When zincblende cadmium telluride (space group F-43m) (at the r2SCAN+rVV10 geometry) is calculated with r²SCAN, the electronic contribution to the dielectric constant is 7.49. In experiments on CdTe (F-43m), the electronic permittivity is 7.21. We ran SCAN on alpha-potassium lutetium tungstate and found that its average volume per atom is 13 A^3/atom. Experimentally, it has a volume of 12.85 Å³/atom (293 K, diffraction). When osmium tetroxide (space group C2/c) is calculated with r2SCANh, the lattice parameter a is 9.423 Å, the unit-cell parameter b is 4.478 Å, the unit cell dimension c is 8.572 Å and the ∠(a, c) is 116.51 deg. We ran revPBE on rocksalt magnesium oxide and found that its C33 is 248 GPa, its C44 is 137 GPa and its C66 is 137 GPa. When it is measured, the C44 is 148 GPa (single crystal, 298 K, adiabatic). We ran rVV10 on W5B21 (space group P63/m) and found that its formation energy is -0.2 eV per atom. When AgBiP2Se6 (space group R-3) (at the r2SCAN+rVV10 geometry) is calculated with G₀W₀@HSE06, the computed smallest direct band-gap energy Eg,dir is 2.40 eV. In the lab, AgBiP2Se6 (R-3) shows a smallest direct gap of 1.67 eV (at 20 K, by thermoreflectance, on a thin flake). When the bismuth titanium oxide Bi12TiO20 (space group I23) is calculated with r2SCAN+D4, the C33 is 134 GPa, the C44 is 25.7 GPa and the C66 is 25.7 GPa. Measurements on it find a C44 of 25 GPa (295 K, piezoelectric resonance). When D03 Fe3Ga is calculated with rVV10, the average volume per atom is 12 A^3/atom. In experiments on Fe3Ga (Pm-3m), the volume is 12.67 Å³/atom (diffraction). When the lead bismuth sulfide Pb3Bi2S6 (space group Cmcm) is calculated with r2SCAN+D3, the bulk modulus B0 is 53 GPa. When β-brass (CuZn) (space group Pm-3m) is calculated with SCAN, the lattice parameter a is 2.902 Å. As measured, it has a = 2.951 Å (CsCl type (B2)). When the scandium chromium oxide Sc3CrO6 (space group R-3) is calculated with rVV10, the computed smallest direct band-gap energy Eg,dir is 1.97 eV. When francisite (BiCu3O2(SeO3)2Cl) is calculated with revPBE+D3, the formation energy is -0.7 eV per atom. We ran BLYP on C14 ScOs2 and found that its net magnetization is 0.0 μ_B/atom. We ran GGA-PBE on Pb3(B3O7)(NO3) (space group Pnma) and found that its formation energy is -1.6 eV per atom. When rock-salt YS (space group Fm-3m) is calculated with vdW-DF3-opt2, the longitudinal sound velocity is 5.83 km s⁻¹, the transverse sound velocity vt is 3.09 km s⁻¹ and the Debye temperature θD is 347 K. Experimentally, it has a longitudinal speed of sound of 5.794 km/s (single crystal, isotropic average of ultrasonic single-crystal elastic constants), a transverse speed of sound of 3181 m/s (NaCl type, polycrystal) and a Debye temperature of 358 K (single crystal, calorimetric, low-temperature specific heat). We ran revPBE+D3 on L21 Ru2VSi and found that its spin moment at the V site is 0.77 Bohr magnetons.